{"formula": "Cr2Mo2CN3", "sg": "P3m1", "case": "+0.5% biaxial strain in the (10-10) plane", "xc": "DFT-PBE", "remark": "doubtful", "V/N [A^3/atom]": 9}
{"formula": "FeNi", "sg": "P4mm", "xc": "PET-OMat-S (machine-learned potential)", "V/N [A^3/atom]": 11, "experiment": "FeNi (P4/mmm): volume 11.49 Å³/atom (diffraction)"}
{"formula": "Ga3PAs2", "sg": "I-4m2", "xc": "PW91", "me* [m_e]": 0.03}
{"formula": "Cu3FeSb2", "sg": "P4mm", "xc": "DFT-PBE", "theoretical density [g/cc]": 8.215, "mean distance to the closest neighbouring atom [Å]": 2.619, "unit-cell edge length a [Å]": 3.974, "length of lattice vector c [Å]": 6.273, "Fe-site bond length averaged over the 9 nearest neighbours [Å]": 2.713}
{"formula": "ordered Zr0.75Ti0.25O2", "sg": "Amm2", "case": "at 4 GPa", "xc": "SevenNet-0 (machine-learned potential)", "V/N [A^3/atom]": 11}
{"formula": "PdCoFe2", "sg": "P4mm", "xc": "MACE-MPA-0 (machine-learned potential)", "Voigt–Reuss–Hill shear modulus [GPa]": 65.97, "Hill-averaged Young's modulus [GPa]": 175.1, "stiffness matrix element C11 [GPa]": 243.6, "stiffness matrix element C12 [GPa]": 96.18, "stiffness matrix element C13 [GPa]": 158.3, "stiffness matrix element C33 [GPa]": 211.7}
{"formula": "AlGa2As3", "sg": "P3m1", "xc": "PET-MAD-S 1.6 (machine-learned potential)", "V/N [A^3/atom]": 23}
{"formula": "GaB2N2Sb", "sg": "Cm", "xc": "HSE06@PBE", "theoretical energy gap [eV]": 0.3}
{"formula": "ordered WS1.5Se0.5", "case": "nanosheet, +3% uniaxial strain along a shortest lattice vector", "xc": "DFT-r2SCAN", "remark": "doubtful", "electron affinity χ [eV]": 3.6}
{"formula": "ordered SnS0.25Se0.75", "sg": "Pm", "xc": "rev-vdW-DF2", "V/N [A^3/atom]": 27}
{"formula": "FeCoAgPb", "sg": "F-43m", "case": "at 6 GPa", "xc": "EAM (force field)", "V/N [A^3/atom]": 16}
{"formula": "PbAl7", "sg": "P4/mmm", "xc": "DFT-r2SCAN", "V/N [A^3/atom]": 18}
{"formula": "PbGe3Te4", "sg": "Cm", "xc": "DFT-PBEsol", "formation energy per atom [eV/atom]": -0.1}
{"formula": "PtCo3Fe2", "sg": "Cmmm", "xc": "MACE-MPA-0 (machine-learned potential)", "bulk modulus B0 [GPa]": 205}
{"formula": "ordered ZnGe0.5Si0.5N2", "sg": "Pc", "case": "+0.5% biaxial strain in the (100) plane", "xc": "DFT-PBE", "theoretical minimum vertical band gap [eV]": 2.450}
{"formula": "lithium zinc phosphide (LiZnP)", "sg": "F-43m", "case": "+0.5% uniaxial strain along [001]", "xc": "DFT-PBEsol", "theoretical density [g/cc]": 3.771, "mean distance to the closest neighbouring atom [Å]": 2.454, "shortest Zn–X distance (X in the first shell) [Å]": 2.454, "maximum first-shell bond length around zinc [Å]": 2.454}
{"formula": "InAgAu", "sg": "F-43m", "xc": "DFT-PBEsol", "formation energy per atom [eV/atom]": -0.1}
{"formula": "SiSn", "sg": "Pmma", "case": "-1.5% biaxial strain in the (001) plane", "xc": "RPBE", "remark": "doubtful", "DOS within ~0.2 eV of EF [states/eV per atom]": 0.083}
{"formula": "ordered Cd0.5Zn0.5Te", "sg": "R3m", "case": "+1.2% shear strain between [1-100] and [0001]", "xc": "revPBE+D3(BJ)+U", "theoretical minimum vertical band gap [eV]": 1.033}
{"formula": "Ge11Sn", "sg": "P3m1", "xc": "GFN1-xTB (tight binding)", "remark": "without LO-TO splitting", "highest optical phonon frequency at Γ [cm⁻¹]": 247}
{"formula": "BiAsS3", "case": "nanosheet, on the lattice of BiSbS3", "xc": "DFT-PBE", "E_vac − E_VBM [eV]": 6.2}
{"formula": "MoCrC2", "sg": "R-3m", "case": "at 9 GPa", "xc": "DFT-PBE", "net magnetization [μB per atom]": 0.4}
{"formula": "SnZrSr2O6", "sg": "P4mm", "xc": "r2SCAN+rVV10", "theoretical minimum vertical band gap [eV]": 3.840}
{"formula": "Sn2Cu3Au3", "sg": "Amm2", "xc": "DFT-r2SCAN", "unit-cell edge length a [Å]": 4.312, "unit-cell edge length b [Å]": 6.165, "length of lattice vector c [Å]": 10.26, "theoretical density [g/cc]": 12.41, "mean distance to the closest neighbouring atom [Å]": 2.653, "shortest Sn–X distance (X in the first shell) [Å]": 2.728}